Computed values

Within DFT-LDA, γ′-Co4N (+2.4% uniaxial strain along [111]) is found to have a density of states within about 0.2 eV of the Fermi energy of 1.395 states/eV per atom, an electron spin polarization in an energy window around E_F of -74.25 % and a largest on-site spin moment of 1.868 μB. In the lab, Co4N (Pm-3m) shows an ordered moment of 1.75 μB (film, for Co, 17 K, polarised neutron reflectivity at 0.5 T).

BiTiO3 (space group Pm-3m) was studied in GGA-PBEsol, where its density of states within about 0.2 eV of the Fermi energy equals 0.451 states/eV per atom.